First-principles data

LAK gives HfN2Nb (P3m1) a density of states within about 0.2 eV of the Fermi energy of 0.623 states/eV per atom and a mean Fermi velocity ⟨v_F⟩ of 2.943 10⁵ m/s.
In the lab, NbN (Fm-3m) at ambient pressure shows a volume of 10.50 Å³/atom (diffraction). revTPSS predicts that cubic niobium nitride (external pressure of 10 GPa) has a V/N of 10.6 Å³/atom.
PET-OMAD-S+D3(BJ) (machine-learned potential) gives Ga2SeTe (R3m) an E_form of -0.36 eV/atom.
PBEsol predicts that Al3CoNi (R3m) has a magnetization M of 0.26 Bohr magnetons per atom.
PET-OMAD-S (machine-learned potential) predicts that AlGa3P4 (P-43m) has a lowest optical-branch frequency at the BZ center (negative for an imaginary mode) of 92.57 1/cm.
LDA predicts that NiSi2 (nickel disilicide) (Fm-3m) has a density of states within about 0.2 eV of the Fermi energy of 0.291 states/eV per atom and a mean Fermi velocity ⟨v_F⟩ of 6.804 10⁵ m/s.
PBEsol predicts that ClFK2O4S2 (Pm) (-3% uniaxial deformation along [100]) has a calculated band gap of 1.66 eV.
PBE predicts that AlInN6Sc4 (C2/m) (uniaxial [010] strain of +1%, laterally clamped) has a calculated E_g^dir of 1.635 eV.
PBEsol gives Mn3TeO6 (manganese orthotellurate) (R-3) a magnetization M of 1.50 Bohr magnetons per atom.
PBEsol predicts that GeSi3TaTi (C222) (under biaxial strain of -4.5% in the (010) plane) has a V/N of 13.4 Å³/atom.
EAM (force field) gives Al2CoNi (P4/mmm) (+2.4% biaxial strain parallel to (100), zero out-of-plane strain) (remark: without LO-TO splitting) a maximum zone-center phonon frequency (no LO-TO splitting) of 328 1/cm.
PBE predicts that CuPbZr (P63/mmc) (+2.4% biaxial strain parallel to (0001), zero out-of-plane strain) has a calculated band gap of 0.00 eV.
PBE predicts that BiCu4In (P-6m2) (external pressure of 12 GPa) has a V/N of 15.4 Å³/atom.
PBEsol predicts that GaAl2P3 (Imm2) (on the lattice of GaAl2As3) has a compression modulus of 50 GPa.
MACE-MPA-0 (machine-learned potential) gives GeSe4Sn (I-4) a V/N of 30.9 Å³/atom.
PBE predicts that MoRu (P-6m2) has a V/N of 14.8 Å³/atom.